| compound | space group | case | method | remark | volume [Å³ per atom] | expt. |
|---|---|---|---|---|---|---|
| cubic Zr3InC | No. 221 | - | r2SCAN+rVV10 | - | 18.9 | - |
| monoclinic Ca2CN2BrI | No. 8 | - | optB86b-vdW | doubtful: it relaxed to a cell whose proportions differ from the given one's by over 8% | 22.5 | - |
| cubic HfCu3S4 | No. 215 | - | DFT (r2SCAN) | - | 21.2 | - |
| trigonal ZrSSe | No. 156 | under biaxial strain of +2% in the (0001) plane | rev-vdW-DF2 | - | 24.6 | - |
| W | - | - | hybrid DFT (HSE06) | - | 15.8 | volume = 15.85 Å³/atom (diffraction) |
| PbHg4S3Se2 | C2/m | - | DFT (r2SCAN) | - | 23.1 | - |
| BaLaNO | R3m | - | PBEsol+D4 | - | 19.1 | - |
| monoclinic Sb3GaSe3STe2 | No. 8 | - | PET-OMAD-S+D3(BJ) (machine-learned potential) | - | 25.2 | - |
| Al6P3As2Sb | P3m1 | - | DFT (r2SCAN) | - | 22.7 | - |
| hexagonal Hf5AlC2 | No. 187 | - | PET-OMAD-S (machine-learned potential) | - | 16.9 | - |
| monoclinic Zr2GeS5Te | No. 8 | - | rVV10 | - | 25.1 | - |
| cubic Ba2TiSnS6 | No. 225 | - | DFT (LDA) | - | 22.6 | - |
| monoclinic Mg2HgO3 | No. 12 | - | CAM-B3LYP+SOC | - | 11.8 | - |
| monoclinic AcAg2BSe2S2 | No. 5 | - | SevenNet-0 (machine-learned potential) | - | 21.8 | - |
| tetragonal MgAg2GeS4 | No. 82 | - | PET-OMAD-S (machine-learned potential) | - | 21.8 | - |
| orthorhombic Cs2CoRhS4 | No. 44 | - | DFT-PBEsol | - | 26.8 | - |
| orthorhombic Cd3Hg2S4Te | No. 44 | under biaxial strain of +1.5% in the (100) plane | Stillinger-Weber (force field) | - | 27.0 | - |
| monoclinic Ge4S2SeTe | No. 12 | - | DFT (LDA) | - | 20.8 | - |
| hexagonal NaNbS2 | No. 194 | - | PET-OMAD-S (machine-learned potential) | - | 17.5 | volume = 17.81 Å³/atom (diffraction) |
| monoclinic Ca3Cd2P4 | No. 12 | - | HSE12s+SOC | - | 22.5 | - |
| tetragonal InAl3P4 | No. 115 | at a pressure of 0.5 GPa | PET-OMat-S+D3(BJ) (machine-learned potential) | - | 21.3 | - |
| trigonal RbKAg2Se2 | No. 164 | - | DFT-PBEsol | - | 27.7 | - |
| tetragonal BeMgZn2S4 | No. 111 | - | DFT-PBEsol | - | 18.6 | - |
| monoclinic HfAu4Ag | No. 12 | - | DFT (r2SCAN) | - | 18.1 | - |
| orthorhombic CaSiN2 | No. 64 | - | hybrid DFT (HSE06) | - | 12.6 | CaSiN2 (Pbca): volume = 12.11 Å³/atom (150 K, diffraction) |
| TiNb4CN4 | P3m1 | - | DFT-PBEsol | - | 10.6 | - |
| hexagonal Mg2InN | No. 194 | - | DFT (r2SCAN) | - | 17.0 | - |
| monoclinic In3AlP3Bi | No. 8 | - | GAM | - | 28.1 | - |
| monoclinic La2HfZrN2O4 | No. 5 | - | DFT (r2SCAN) | - | 14.0 | - |
| rhombohedral InGa2 | No. 166 | - | DFT (r2SCAN) | - | 22.9 | - |
| Ta2CO | P4/mmm | - | DFT-PBEsol | - | 10.9 | - |
| cubic CuGa7 | No. 225 | - | DFT (LDA) | - | 16.1 | - |